Crystal & Space group & Case & Theory & Remark & Result & measured \\
\hline
Sc$_4$NiIn$_3$ & P4/mmm & NM calculation & SCAN & doubtful: it includes the strain energy of another functional's geometry & energy with respect to the ferromagnetically initialized state 76.14 meV per Ni atom & - \\
K$_3$NbSe$_2$Te$_2$ & Fmm2 & - & TM & - & electron band mass 0.96 m₀ & - \\
trüstedtite (trinickel tetraselenide) & - & - & HSE12s & - & computed energy gap 0.00 eV & Ni3Se4 (C2/m): band gap = 0 eV (metallic, no gap) \\
VSn$_4$Te$_{10}$ & P$\bar{3}$m1 & -3% uniaxial deformation along [11$\bar{2}$0] & HSE06+D3(BJ) & - & magnetization M 0.12 Bohr magnetons per atom & - \\
tetragonal TiRh & - & - & DFT-HSE06 & - & computed energy gap 0.00 eV & TiRh (phase not stated): band gap = 0 eV (a metal, no gap) \\
BaBiLiSSe2 & Cmcm & - & DFT-PBEsol & - & formation energy from the elements -1.22 eV atom⁻¹ & - \\
RhSbS & Pmn2$_1$ & -1.5% uniaxial deformation along [100] & DFT-HSE06 & doubtful & computed energy gap 0.50 eV & - \\
TaVIr2 & I4mm & - & DFT-PBEsol & - & computed energy gap 0.00 eV & - \\
MnTiVO$_4$ & Cm & (010) in-plane biaxial strain of +1.6% & DFT-PBEsol & - & mean atomic volume 10.4 Å³/atom & - \\
PuTl$_3$ & Pm$\bar{3}$m & (111) in-plane biaxial strain of +3% & DFT-r2SCAN & - & mean atomic volume 28.2 Å³/atom & - \\
TaCr$_2$InB$_4$ & Pmmm & - & PET-OMat-S (machine-learned potential) & - & bulk modulus B 174 GPa & - \\
ZrPt$_2$In$_5$ & I4/mmm & - & DFT-PBEsol & - & DOS within ~0.2 eV of E$_F$ 0.306 states/eV per atom & - \\
MnFeCoNi & I-4m2 & - & DFT (LDA) & - & C$_{12}$ 193.8 GPa; C$_{13}$ 230.7 GPa; C$_{33}$ 438.0 GPa; C$_{44}$ 208.3 GPa; highest spin moment of any atom 1.663 Bohr magnetons; magnetocrystalline anisotropy K per atom (K > 0 for an easy axis) 0.023 meV per atom & - \\
MnFe$_5$In$_4$ & P4/mmm & - & DFT-PBEsol & - & DOS within ~0.2 eV of E$_F$ 1.171 states/eV per atom; spin polarization P close to the Fermi level -51.44 %; highest spin moment of any atom 2.186 Bohr magnetons & - \\
LiTlTiF₆ & #149 & +1.5% (0001) biaxial strain & DFT-HSE06 & - & computed energy gap 5.15 eV & - \\
MnFe$_3$Ni$_{12}$ & P4/mmm & - & PET-OMat-S (machine-learned potential) & - & bulk modulus B 166 GPa & - \\